When Hg1 Mn1 Se2 (R3m) is calculated with DFT (PBE), the ρ is 6.114 g cm⁻³, the mean nearest-neighbour (NN) spacing is 2.584 Å, the unit-cell edge length a is 4.317 Å and the ⟨dNN⟩ (Hg site, 4-fold coordination) is 2.698 Å.
We ran DFT (PBE) on Nb1 Si4 Ta1 Zr2 (Pmmm) (remark: doubtful: it includes the strain energy of another functional's geometry) and found that its ΔHf is -0.4 eV/atom.
We ran GW (G₀W₀@PBEsol) on Al3 Ga2 In1 N6 (Cm) (uniaxial [100] strain of +3%) and found that its calculated E_gap is 3.5 eV.
We ran PBE+U on O2 V1 (I41/amd) (pressurized to 3 GPa) and found that its maximum local spin moment is 1.022 μ_B.
When Pt1 Si2 Ti1 (Pm) (uniaxial [100] strain of +3%) is calculated with PET-OMAD-S (machine-learned potential), the cell volume per atom is 15 Å3/atom.
We ran DFT-LDA on In1 P1 S4 (I-4) and found that its calculated direct band gap is 2.255 eV. Experimentally, it has a band gap of 3.44 eV.
We ran DFT (PBEsol) on In2GaAs3 (P3m1) (+1.5% biaxial strain in the (0001) plane) (remark: without LO-TO splitting) and found that its highest Γ-point phonon frequency is 243 cm^-1.
We ran r2SCAN meta-GGA on Al2 O6 Sr1 Zr1 (P4/mmm) (pressurized to 4 GPa) and found that its unit-cell edge length a is 3.663 Å, its c is 7.331 Å, its ρ is 5.551 g cm⁻³, its mean nearest-neighbour (NN) spacing is 1.969 Å, its minimum first-shell distance around Al is 1.811 Å and its longest Al bond length in the first coordination shell is 1.854 Å.
When N2 Si1 Zn1 (R3m) is calculated with PET-OMat-S+D3(BJ) (machine-learned potential), the K0 is 175 GPa.
We ran PBE+D3(BJ) on Mo2 Se7 Te1 W2 (Pm) ((001) biaxial strain, ε = -1%) and found that its unit-cell edge length a is 5.664 Å, its unit-cell edge length b is 3.274 Å, its c is 12.97 Å, its ρ is 8.557 g cm⁻³, its mean nearest-neighbour (NN) spacing is 2.542 Å and its minimum first-shell distance around Mo is 2.522 Å.
We ran DFT (PBEsol) on NiAs-type BeSe (remark: without LO-TO splitting) and found that its highest Γ-point phonon frequency is 516 cm^-1. In the lab, BeSe (F-43m) shows a highest zone-centre phonon of 501 cm⁻¹ (film, Raman scattering).
When Cs1 I6 Pt1 Rb1 (F-43m) ((111) biaxial strain, ε = -2.4%) is calculated with r2SCAN meta-GGA, the cell volume per atom is 41 Å3/atom.
We ran B3LYP on Ruddlesden-Popper Sr2SnO4 (I4/mmm) (-1% biaxial strain in the (100) plane) and found that its calculated E_gap is 5.1 eV. Measurements on unstrained Sr2SnO4 (Cmce) find an optical gap of 4.6 eV (roughly, at an unstated temperature, by optical absorption).
When Heusler Ni2ScIn is calculated with DFT (PBEsol), the DOS within ~0.2 eV of EF is 0.633 states/eV per atom and the Fermi velocity averaged over the Fermi surface is 4.863 10⁵ m/s.
When Ru1 Se3 Sr1 (Imma) is calculated with MACE-MPA-0 (machine-learned potential), the ΔHf is -0.7 eV/atom.
When B1 N1 (F-43m) (pressurized to 4.5 GPa) is calculated with DFT (PBEsol), the calculated E_gap is 4.3 eV. Experimentally, B1 N1 (cubic, F-43m) at ambient pressure has a band gap of 6.0 eV.